First-principles data

Calculations on ZrTeSe$_4$ [C2/m, no. 12] ((100)-plane biaxial strain: -1.5%) with rev-vdW-DF2 yield a volume per atom of 26.1 Å^3/atom.

With rev-vdW-DF2, we obtain for C$_6$N$_4$ [P2$_1$/c, no. 14] a volume per atom of 15.1 Å^3/atom.

Calculations on CuAgZnBr$_4$ [P1, no. 1] with DFT (r2SCAN) yield a volume per atom of 28.0 Å^3/atom.

Calculations on TaMnAu6 [C2/m] with BEEF-vdW yield a volume per atom of 18.0 Å^3/atom.

With B1WC, we obtain for cubic HgTe [F$\bar{4}$3m, no. 216] ((110)-plane biaxial strain: -3%) a volume per atom of 33.0 Å^3/atom. As measured, unstrained HgTe (F-43m) has a volume of 33.70 Å³/atom (diffraction).

With WC, we obtain for ScHfSb [P4/nmm] a volume per atom of 22.4 Å^3/atom.

With PET-OMat-S (machine-learned potential), we obtain for BeCdHgSe$_3$ [P3m1, no. 156] ((0001)-plane biaxial strain: +1%) a volume per atom of 26.1 Å^3/atom.

With DFT (LDA), we obtain for La2Cr2CSi2 [I4/mmm] (at 6 GPa) a volume per atom of 16.0 Å^3/atom.

With DFT (r2SCAN), we obtain for CaC$_4$O$_4$ [I4$_1$/amd, no. 141] a volume per atom of 13.6 Å^3/atom.

With PET-OMat-S (machine-learned potential), we obtain for K$_2$PdO$_2$ [Immm, no. 71] a volume per atom of 16.9 Å^3/atom.

Calculations on CuSnSb2 [I-42d] (at 1.5 GPa) with BEEF-vdW yield a volume per atom of 30.4 Å^3/atom.

Calculations on Hf$_3$TiSe$_8$ [R$\bar{3}$m, no. 166] (P = 4.5 GPa) with rev-vdW-DF2 yield a volume per atom of 22.3 Å^3/atom.

With MEAM (force field), we obtain for W$_6$Ni$_7$ [R$\bar{3}$m, no. 166] ((0001)-plane biaxial strain: +0.5%) a volume per atom of 12.6 Å^3/atom.

With DFT-PBEsol, we obtain for Hf$_6$Co$_4$Cu$_5$Au [Amm2, no. 38] a volume per atom of 15.2 Å^3/atom.

With DFT-PBEsol, we obtain for In$_2$Al$_5$P$_6$As [R3m, no. 160] ((11$\bar{2}$0)-plane biaxial strain: +1.5%) a volume per atom of 22.6 Å^3/atom.

Calculations on V$_2$MoSi$_5$C$_8$ [R3m, no. 160] with DFT (r2SCAN) yield a volume per atom of 11.0 Å^3/atom.

With DFT (LDA), we obtain for Sb$_2$AsS$_2$ [C2/m, no. 12] ((100)-plane biaxial strain: +3%) a volume per atom of 23.7 Å^3/atom. Measurements on unstrained Sb2AsS2 (C2/m) find a volume of 24.04 Å³/atom (diffraction).

Calculations on L12 CoPt$_3$ (moments aligned in the same direction) with MS0 yield a volume per atom of 13.9 Å^3/atom. Measurements on CoPt3 (Pm-3m) find a volume of 14.06 Å³/atom (diffraction).

Calculations on Gd$_3$S$_2$F$_4$ [I4/mmm, no. 139] with HSEsol yield a volume per atom of 16.1 Å^3/atom.

With DFT (LDA), we obtain for Ta$_5$Sb [P$\bar{6}$2m, no. 189] a volume per atom of 17.8 Å^3/atom.

With r2SCAN+D3(BJ), we obtain for C14H12N2S4 [P-1] a volume per atom of 10.9 Å^3/atom.

Calculations on TmCuGe [P6$_3$mc, no. 186] with DFT-PBEsol yield a volume per atom of 18.3 Å^3/atom.

Calculations on ε-Bi$_2$O$_3$ [Pccn, no. 56] ((001)-plane biaxial strain: -3.6%) with CHGNet 0.3.0 (machine-learned potential) (remark: doubtful: it relaxed to a cell whose proportions differ from the given one's by over 8%) yield a volume per atom of 18.8 Å^3/atom. In experiments on unstrained Bi2O3 (Pccn), the volume is 17.62 Å³/atom (293 K, diffraction).

Calculations on Fe$_5$PtPd$_3$Ni [P4mm, no. 99] ((100)-plane biaxial strain: -1.5%) with SevenNet-l3i5 (machine-learned potential) yield a volume per atom of 13.4 Å^3/atom.